Calculated properties

When rock-salt ScAs (space group Fm-3m) (+1% biaxial strain in the (001) plane) is calculated with LDA, the mean density of states in a window of roughly ±0.2 eV centred on E_F is 0.139 states/eV per atom, the strain-induced change in total energy is 2.836 meV per atom and the mean in-plane stress (negative in compression) is 2.412 GPa.
When Ta2WMoSi8 (space group Cmm2) is calculated with SCAN, the mean density of states in a window of roughly ±0.4 eV centred on E_F is 0.237 states/eV per atom.
When C2NbSb (space group P63mc, no. 186) (lattice parameters set to SbVC2 values) is calculated with r²SCAN, the mean density of states in a window of roughly ±0.2 eV centred on E_F is 0.420 states/eV per atom.
We ran PBE+D3(BJ) on S3Sb2 (space group R-3m, no. 166) ((0001)-plane biaxial strain: +1.5%, cell clamped out of plane) and found that its computed minimum direct band gap is 0.244 eV. Measurements on unstrained S3Sb2 (Pnma) find a smallest direct gap of 1.72 eV (single crystal, optical absorption).
We ran SevenNet-l3i5 (machine-learned potential) on L10 FePt (remark: without LO-TO splitting) and found that its ω_max(Γ) is 213 cm-1.
We ran PET-OMat-S (machine-learned potential) on half-Heusler BiCoZr and found that its volume is 20 Å3/atom.
When LaAlO3 (space group Imma) (-2% biaxial strain in the (001) plane) is calculated with GGA-PBEsol, the electron effective mass is 0.62 m_e.
We ran LDA on HfSi4Ti (space group Amm2, no. 38) (remark: doubtful: it includes the strain energy of another functional's geometry) and found that its enthalpy of formation is -0.7 eV atom⁻¹.
We ran GFN1-xTB (tight binding) on AsB3P2 (space group I-4m2, no. 119) and found that its lowest optical phonon frequency at Γ (imaginary shown as negative) is 191.1 cm-1.
We ran GGA-PBEsol on Al5Mo3Ru3 (space group Cm, no. 8) (+1.2% (001) biaxial strain) and found that its length of lattice vector a is 8.904 Å, its lattice parameter b is 3.911 Å, its lattice parameter c is 9.620 Å, its theoretical density is 7.476 g/cm^3, its mean nearest-neighbor separation is 2.588 Å and its shortest Ru nearest-neighbour distance is 2.509 Å.
We ran CHGNet 0.3.0 (machine-learned potential) on HfSiO4 (space group P-3m1) (at 1 GPa) and found that its volume is 22 Å3/atom. Measurements on HfSiO4 (I41/amd) at ambient pressure find a volume of 10.73 Å³/atom (diffraction).
When CNbW (space group P3m1, no. 156) is calculated with r²SCAN, the mean density of states in a window of roughly ±0.2 eV centred on E_F is 0.344 states/eV per atom and the average v_F is 6.646 10⁵ m/s.